{"formula": "Zn3Sb2O8", "sg": "C2/c", "xc": "MACE-MPA-0 (machine-learned potential)", "incompressibility [GPa]": 35}
{"formula": "ordered Sn0.5Ge0.5O2", "sg": "P21/c", "case": "+3% biaxial strain in the (001) plane", "xc": "DFT (PBE)", "mean atomic volume [A^3/atom]": 11.6}
{"formula": "CaLaAuSi3", "sg": "Amm2", "xc": "DFT (r2SCAN)", "mean atomic volume [A^3/atom]": 22.0}
{"formula": "Be3Cd2Zn2Te7", "sg": "R3m", "xc": "MACE-MPA-0+D3(BJ) (machine-learned potential)", "elastic modulus C44 [GPa]": 14.28, "Hill-averaged Poisson ratio": 0.339, "polycrystalline longitudinal sound velocity [km/s]": 3.811, "S-wave velocity of the polycrystalline material [km/s]": 1.879, "θD^el [K]": 208.7}
{"formula": "Ge2Y2Te5", "sg": "P-3m1", "xc": "DFT (LDA)", "calculated electronic band gap [eV]": 0.85}
{"formula": "Ba2TiZrO6", "sg": "Fm-3m", "xc": "revPBE", "formation energy from the elements [eV/atom]": -3.18}
{"formula": "Sr2RuTiO6", "sg": "I4/m", "xc": "DFT (PBEsol)", "density of states within about 0.2 eV of the Fermi energy [states/eV per atom]": 0.284, "spin polarization near EF [%]": -51.44, "largest single-site spin moment (m_max) [μ_B]": 1.328}
{"formula": "Hf2ZrMoO8", "sg": "Amm2", "xc": "HSE06@PBE", "magnetic moment per atom [μB per atom]": 0.17}
{"formula": "Sc3Al2N5", "sg": "C2/m", "case": "+3% biaxial strain in the (100) plane", "xc": "DFT (r2SCAN)", "unit-cell edge length a [Å]": 10.24, "cell parameter along the b axis [Å]": 3.172, "lattice constant c [Å]": 7.754, "mass density [g/cm3]": 4.000, "nearest-neighbor distance averaged over all atoms [Å]": 2.074, "shortest N–neighbor distance in the first coordination shell [Å]": 2.025}
{"formula": "MnCo", "sg": "P4/mmm", "xc": "DFT (PBEsol)", "electronic density of states at the Fermi level N(EF) [states/eV per atom]": 1.083, "Fermi velocity averaged over the Fermi surface [10⁵ m/s]": 3.572, "spin polarization near EF [%]": 33.15, "largest single-site spin moment (m_max) [μ_B]": 0.834}
{"formula": "SrCd2As2", "sg": "P-3m1", "case": "-1.2% biaxial strain in the (0001) plane", "xc": "DFT (PBEsol)", "remark": "without LO-TO splitting", "highest optical phonon frequency at Γ [cm-1]": 177}
{"formula": "A15 V3Si", "sg": "Pm-3n", "xc": "PET-OMAD-S (machine-learned potential)", "remark": "without LO-TO splitting", "highest optical phonon frequency at Γ [cm-1]": 353}
{"formula": "MoReTe4", "case": "atomically thin sheet", "xc": "DFT (PBE)", "nearest-neighbor distance averaged over all atoms [Å]": 2.707, "thickness between the outermost atoms [Å]": 4.039, "unit-cell edge length a [Å]": 3.412, "cell parameter along the b axis [Å]": 6.286, "mean Te-site bond distance (CN = 3) [Å]": 2.752}
{"formula": "GeBiSbS4", "sg": "R3m", "case": "+2% biaxial strain in the (0001) plane", "xc": "rev-vdW-DF2", "calculated electronic band gap [eV]": 0.24}
{"formula": "tetragonal BiOI", "xc": "PBE+D3(BJ)", "mean atomic volume [A^3/atom]": 24.3, "lab value": "volume 24.16 Å³/atom (diffraction)"}
{"formula": "DyCeFe2Si2", "sg": "P4mm", "xc": "PET-OMat-S (machine-learned potential)", "Hill-averaged shear modulus GH [GPa]": 46.00, "E_Hill [GPa]": 118.1, "elastic modulus C11 [GPa]": 188.6, "elastic modulus C12 [GPa]": 68.42, "elastic modulus C13 [GPa]": 54.71, "elastic modulus C33 [GPa]": 114.6}
{"formula": "BeZnO2", "sg": "P3m1", "xc": "r2SCAN+D3(BJ)", "formation energy from the elements [eV/atom]": -2.14}
{"formula": "ordered Zr0.25Hf0.75Si", "sg": "Pc", "xc": "MACE-MPA-0 (machine-learned potential)", "Hill-averaged shear modulus GH [GPa]": 104.4, "E_Hill [GPa]": 256.7, "highest Gamma-point phonon wavenumber of the calculated cell [cm-1]": 369.1, "total energy with respect to the Cmc21 configuration with 40% unlike-atom pairs [meV per atom]": -0.283, "Hill-averaged Poisson ratio": 0.229, "polycrystalline longitudinal sound velocity [km/s]": 5.765}
{"formula": "Ba3NiTa2O9", "sg": "P-3m1", "xc": "DFT (PBEsol)", "formation energy from the elements [eV/atom]": -2.84}
{"formula": "MgZnO2", "sg": "P3m1", "case": "+0.5% biaxial strain in the (0001) plane", "xc": "optB88-vdW", "calculated direct band gap [eV]": 1.891, "lab value": "MgZnO2 (alloy, P63mc): band gap 4.5 eV (film)"}
{"formula": "CoNi2Sn6", "sg": "I4/mmm", "xc": "PW91", "formation energy from the elements [eV/atom]": -0.15}
{"formula": "Ba2TiSnO6", "sg": "P4/mmm", "case": "at 16 GPa", "xc": "DFT (PBEsol)", "relative volume variation [%]": -7.732}
{"formula": "ordered Mg0.2Zn0.8O", "sg": "P3m1", "case": "-1% biaxial strain in the (0001) plane", "xc": "rigid-ion Morse (force field)", "mean atomic volume [A^3/atom]": 11.6}
{"formula": "ordered Ge0.875Si0.125", "sg": "Pmm2", "case": "+3% biaxial strain in the (100) plane", "xc": "PET-MAD-S 1.6 (machine-learned potential)", "remark": "without LO-TO splitting", "highest optical phonon frequency at Γ [cm-1]": 369}
{"formula": "Na6S5O", "sg": "P31m", "case": "-0.5% biaxial strain in the (0001) plane", "xc": "DFT (PBEsol)", "strain energy per atom [meV per atom]": 0.271, "average in-plane stress (σxx + σyy)/2 (tensile > 0) [GPa]": -0.338}
{"formula": "InLi3Se2", "sg": "Cmme", "case": "at 0.5 GPa", "xc": "DFT (PBEsol)", "mean atomic volume [A^3/atom]": 24.0}
{"formula": "smithsonite (ZnCO3)", "xc": "DFT (PBEsol)", "remark": "without LO-TO splitting", "highest optical phonon frequency at Γ [cm-1]": 1404, "lab value": "highest zone-centre phonon 1408 cm⁻¹ (powder, Raman)"}
{"formula": "LuInTa2O8", "sg": "P2", "case": "-1.5% biaxial strain in the (001) plane", "xc": "DFT (PBEsol)", "conduction-band effective mass [m0]": 2.06}
{"formula": "TaGe", "sg": "R-3m", "xc": "rev-vdW-DF2", "density of states within about 0.2 eV of the Fermi energy [states/eV per atom]": 0.737, "Fermi velocity averaged over the Fermi surface [10⁵ m/s]": 4.916}
{"formula": "NbSnS2Se2", "sg": "Cm", "xc": "rev-vdW-DF2", "density of states within about 0.2 eV of the Fermi energy [states/eV per atom]": 0.454}
{"formula": "Si5C", "sg": "I-4m2", "case": "-2% uniaxial strain along [001]", "xc": "optB88-vdW", "mean atomic volume [A^3/atom]": 16.5}
{"formula": "Fe3O4", "sg": "Fd-3m", "case": "+1.6% biaxial strain in the (110) plane, other dimensions held", "xc": "TPSS", "remark": "not the ground state", "calculated electronic band gap [eV]": 0.00}